First-principles data

crystal, space group, system, method, remark, result, measured
MgTe, F-43m, -, HSE06@PBE, -, calculated minimum direct band gap 3.231 eV, band gap = 3.5 eV (quoted in the Experimental column of Table 1)
MgO, Fm-3m, -, DFT (LDA), without LO-TO splitting, maximum zone-center phonon frequency (no LO-TO splitting) 409 cm⁻¹, "highest zone-centre phonon = 396 cm⁻¹ (rocksalt, single crystal, 300 K, infrared spectroscopic ellipsometry)"
hexagonal LaAuGa, "P6₃/mmc, hexagonal", -, vdW-DF-C09, -, calculated band-gap energy 0.00 eV, -
B2 RhAl, -, under uniaxial strain of -1.5% in the [111] direction, PET-OMAD-S (machine-learned potential), -, "E_strain 2.756 meV atom⁻¹; uniaxial stress (+ tensile, − compressive) -4.582 GPa", -
4H hexagonal Ag, -, P = 2.5 GPa, EAM (force field), -, mean atomic volume 16.7 Å^3/atom, Ag (P63/mmc) at ambient pressure: volume = 18.04 Å³/atom (diffraction)
cubic LiGa₂, "Fm-3m, cubic", -, DFT (PBE), -, elastic constant C44 8.87 GPa; ν_H 0.406; aggregate compressional wave velocity V_P 3.150 km/s; S-wave velocity of the polycrystalline material 1.256 km/s; θ_D^el 161.8 K, -
matlockite-type BaFCl, P4/nmm, -, PBE0@PBE, -, calculated band-gap energy 7.61 eV, -
tetragonal OsO₂, "P4₂/mnm, tetragonal", P = 10 GPa, DFT (r2SCAN), -, electron-phonon resistivity at 300 K 17.3 μΩ-cm, "OsO2 (P42/mnm) at ambient pressure: resistivity = 22.4 μΩ cm (single crystal, 295 K)"
cubic Li₂CuSb, "F-43m, cubic", under uniaxial strain of +1% in the [111] direction, DFT (PBEsol), -, mean atomic volume 15.4 Å^3/atom, -
cubic LaIn₃, "Pm-3m, cubic", -, DFT (r2SCAN), -, mean atomic volume 27.2 Å^3/atom, -
hexagonal Na₃Sb, -, "(0001) in-plane biaxial strain of +2%, no out-of-plane cell relaxation", PBE+D3(BJ), -, CBM effective mass 0.06 m_0, -
Na3As-type Na₃P, -, "(0001) in-plane biaxial strain of +2%, no out-of-plane cell relaxation", DFT (PBEsol), -, E_strain 2.580 meV atom⁻¹; direction-averaged in-plane stress σ_ip (positive for tension) 1.345 GPa, -
half-Heusler MgPtSb, -, -, DFT (LDA), -, electronic density of states near the Fermi level (within about 0.2 eV) 0.402 states/eV per atom; mean Fermi velocity ⟨v_F⟩ 8.167 10⁵ m/s; G_VRH 38.77 GPa; polycrystalline Young's modulus (Hill) 104.0 GPa; elastic constant C11 155.2 GPa; elastic constant C12 86.09 GPa, -
antiperovskite Sc₃AlC, -, -, DFT (LDA), -, heat of formation -0.64 eV/atom, -
tetragonal Zn₂SeTe, "P-4m2, tetragonal", -2.4% isotropic strain within the (001) plane, MACE-MPA-0 (machine-learned potential), -, mean atomic volume 26.2 Å^3/atom, -
tetragonal ScAlN₂, "P-4m2, tetragonal", -1.6% isotropic strain within the (001) plane, DFT (PBEsol), -, mean atomic volume 12.1 Å^3/atom, -
trigonal InAlP₂, "P3m1, trigonal", -0.8% isotropic strain within the (0001) plane, DFT (PBEsol), -, relative change in the (0001) interplanar spacing 0.432 %, -
rocksalt SrS, -, under uniaxial strain of +0.5% in the [001] direction, HSE06@PBE, -, calculated band-gap energy 3.48 eV, "unstrained SrS (face-centred cubic, Fm-3m): band gap = 4.3 eV"
LiGaSi, F-43m, -, DFT (r2SCAN), -, ρ 3.467 g/cm3; avg. NN distance r_NN 2.535 Å; lattice parameter along the a axis 5.855 Å; mean distance between the gallium site and the 4 closest atoms 2.535 Å, a = 6.091 Å (diffraction)
epsilon-TiH₂, "I4/mmm, tetragonal", P = 5 GPa, DFT (r2SCAN), -, phonon resistivity ρ_ph perpendicular to c at T = 300 K 19.78 μΩ-cm; phonon resistivity ρ_ph parallel to c at T = 300 K 18.29 μΩ-cm; dimensionless electron–phonon coupling λ_el-ph 0.224; mean free path of electrons at 300 K 9.005 nm, "TiH2 (Fm-3m) at ambient pressure: resistivity = 71 μΩ cm (polycrystal, 298 K, AC impedance at 10 Hz)"
tetragonal HgZn₂SeTe₂, "I-4m2, tetragonal", -, DFT (PBE), -, mean atomic volume 30.6 Å^3/atom, -
wurtzite SiGe, -, -, SevenNet-l3i5 (machine-learned potential), -, heat of formation 0.04 eV/atom, -
C54 TiSi2, Fddd, -2% biaxial strain in the (001) plane, DFT (PBEsol), -, dimensionless electron–phonon coupling λ_el-ph 0.252; mean free path of electrons at 300 K 13.44 nm, -
cubic MgAgAs, "F-43m, cubic", -, PET-OMAD-S (machine-learned potential), -, mean atomic volume 19.8 Å^3/atom, volume = 20.25 Å³/atom (diffraction)